DFT results

* KMnTc2O8 (P-3m1): r2SCAN meta-GGA average Bader charge of K 0.89 e, average Bader charge of Mn 1.69 e, average Bader charge of Tc 2.49 e, average Bader charge of O -0.95 e
* Gd2AlGe6 (C2/m): r2SCAN meta-GGA elastic stiffness constant C$_{44}$ 54.8 GPa, elastic stiffness constant C$_{55}$ 51.8 GPa, elastic stiffness constant C$_{66}$ 46.5 GPa, elastic stiffness constant C$_{15}$ 2.8 GPa, elastic stiffness constant C$_{25}$ -1.7 GPa, elastic stiffness constant C$_{35}$ 0.8 GPa
* SrNpP$_2$O$_8$ (Cmce): r2SCAN meta-GGA convex hull distance ΔE$_{hull}$ 0.0 meV atom⁻¹, cohesive energy 6.03 eV atom⁻¹, crystallographic density D$_x$ 5.45 g cm⁻³, formation enthalpy with spin-orbit coupling -3.063 eV atom⁻¹
* Bi$_2$GaCs$_3$ (Ibam): r2SCAN+rVV10 EFG tensor eigenvalue V$_{zz}$ for Ga -0.58 ×10²¹ V/m², asymmetry parameter η of the Ga EFG tensor 0.43, magnitude of C$_Q$(Ga) 2.38 MHz, highest NQR transition frequency for Ga 1.23 MHz, EFG tensor eigenvalue V$_{zz}$ for Bi -62.4 ×10²¹ V/m², asymmetry parameter η of the Bi EFG tensor 0.31
* strontium copper tungstate (Sr$_2$CuWO$_6$) (I4/mmm): r2SCAN+U mean atomic volume 12.5 Å^3/atom [experimental value: Sr2CuWO6 (I4/m): volume 12.32 Å³/atom (diffraction)]
* SrNi2Sn (R-3m): r2SCAN meta-GGA ω$_p$ 5.02 eV, root mean square (RMS) electron velocity on the Fermi surface 6.13 ×10⁵ m/s, ρ$_{0λ}$ product 12.5 ×10⁻¹⁶ Ω m², smallest principal plasma frequency 2.15 eV, maximum plasma energy ħω_p 5.96 eV, resistivity scaling figure of merit ρλ for the best axis 9.03 ×10⁻¹⁶ Ω m²
* Sn$_3$InPd$_4$Ca$_2$ (P$\bar{4}$m2): r2SCAN meta-GGA mean Bader atomic volume of calcium 15.2 Å3, mean Bader atomic volume of palladium 24.3 Å3, mean Bader atomic volume of indium 21.8 Å3, mean Bader atomic volume of tin 24.2 Å3
* CsNpF8 (P4/nmm): r2SCAN shifted to the HSE06 gap long-wavelength refractive index 1.82, optical dielectric constant 3.33, real part of the complex refractive index at 589 nm 1.93, long-wavelength birefringence 0.016, double refraction for 589 nm light 0.004, Abbe number 9.6
* Pt$_4$PdY (F$\bar{4}$3m): r2SCAN meta-GGA CIE L* 84, CIELAB a* -4, CIELAB b* (+ yellow, − blue) 2, colour coordinate C* (CIELAB) 5
* Fr2RbAmCl6 (Fm-3m): r2SCAN+rVV10 occupied Cl 3p band centre relative to the VBM -2.60 eV
* Sc$_6$P$_3$Se$_2$S (C2/m): r2SCAN meta-GGA CIE L* 58, CIELAB a* -1, CIELAB b* (+ yellow, − blue) -7, colour coordinate C* (CIELAB) 7
* GaCuAg$_2$S$_4$ (I$\bar{4}$): r2SCAN meta-GGA Fermi-level DOS projected onto Ag 4d orbitals (per eV per Ag atom) 0.51, Fermi-level DOS projected onto Cu 3d orbitals (per eV per Cu atom) 1.07, Fermi-level DOS projected onto Ga 4s orbitals (per eV per Ga atom) 0.011, Fermi-level DOS projected onto Ga 4p orbitals (per eV per Ga atom) 0.050, Fermi-level DOS projected onto S 3p orbitals (per eV per S atom) 1.03
* PuFeCsCl$_6$ (C2): HSE06 hybrid DFT theoretical min. direct gap 3.45 eV
* Pt$_5$Ni (P$\bar{6}$2m): r2SCAN meta-GGA ε$_2$^inter(0.5 eV) 143, ε$_2$^inter(0.75 eV) 78, ε$_2$^inter(1 eV) 51, ε$_2$^inter(1.25 eV) 37, ε$_2$^inter(1.5 eV) 31, ε$_2$^inter(2 eV) 20
* PdZnLiF$_6$ (P4$_2$nm): r2SCAN meta-GGA saturation magnetization 0.11 T
* RhPS$_4$ (P$\bar{1}$): r2SCAN+rVV10 compression modulus 22 GPa
* CdMgBaBr$_6$ (P$\bar{3}$1c): r2SCAN+rVV10 closest Mg–Br contact distance 2.68 Å, closest Cd–Br contact distance 2.77 Å, closest Ba–Br contact distance 3.21 Å
* InMn$_4$C$_2$As (P$\bar{6}$m2): r2SCAN meta-GGA mean Bader atomic volume of manganese 9.7 Å3, mean Bader atomic volume of indium 20.5 Å3, mean Bader atomic volume of carbon 10.2 Å3, mean Bader atomic volume of arsenic 17.2 Å3
* Ni$_2$YSi (P6$_3$/mmc): r2SCAN meta-GGA closest Ni–Si contact distance 2.34 Å, closest Y–Ni contact distance 2.80 Å
* CaPd(PO4)2 (P-3): r2SCAN meta-GGA modulus of rigidity (G) 40.9 GPa, modulus of elasticity in tension 103 GPa, Poisson's ratio 0.26, crystallographic density D$_x$ 4.07 g cm⁻³, incompressibility K 72.1 GPa, A$_U$ 0.34
* VCoSb (F-43m): r2SCAN meta-GGA crystallographic density D$_x$ 7.84 g cm⁻³
* Ta$_3$K$_2$Cl$_9$ (C2/m): r2SCAN+rVV10 elastic stiffness constant C$_{11}$ 32.9 GPa, elastic stiffness constant C$_{12}$ 24.9 GPa, elastic stiffness constant C$_{13}$ 10.1 GPa, elastic stiffness constant C$_{22}$ 29.1 GPa, elastic stiffness constant C$_{23}$ 5.8 GPa, elastic stiffness constant C$_{33}$ 39.3 GPa
* Ir$_4$EuB$_4$ (P4$_2$/n): r2SCAN meta-GGA DOS at the Fermi level (SOC included) 0.65 per eV per atom
* InK$_6$F$_{12}$ (R$\bar{3}$): r2SCAN meta-GGA compression modulus 28 GPa
* C$_7$H$_8$BrNO$_2$ (P2$_1$/c): r2SCAN+rVV10 electron mass 3° off the [10$\bar{1}$] direction 2.2 m₀, electron effective mass at 22° from the normal to the bc plane 2.5 m₀, m$_e$* along b 9.8 m₀
* Pu$_2$AsS (R$\bar{3}$m): r2SCAN meta-GGA closest Pu–S contact distance 2.88 Å, closest Pu–As contact distance 2.91 Å
* Mg$_2$SeO$_3$F$_2$ (Pnma): r2SCAN + SOC r2SCAN E$_g$ w/ SOC 5.75 eV
* BaMgAu4Zn2 (R-3m): r2SCAN meta-GGA D(E$_F$) 0.35 per eV per atom
* Pd12Al3Bi (P4/mmm): r2SCAN meta-GGA ratio of absorption cross-section to particle volume for a small sphere suspended in water at wavelengths of 400 to 700 nm 12 μm²/μm³, ratio of absorption cross-section to particle volume for a small sphere suspended in water at wavelengths of 700 to 1350 nm 3.5 μm²/μm³
* Sn4AsTe7 (P-3m1): r2SCAN+rVV10 ε$_2$^inter(3 eV) 22, ε$_2$^inter(5 eV) 4.8
* UCdTlCl$_6$ (P$\bar{3}$1c): r2SCAN+U absolute local spin moment on U including SOC 2.61 μ_B, spin contribution to the total magnetic moment with SOC 2.90 μB per formula unit
* Fe$_3$Ba$_4$Se$_{10}$ (P2$_1$/c): r2SCAN+rVV10 mean atomic volume 26.7 Å^3/atom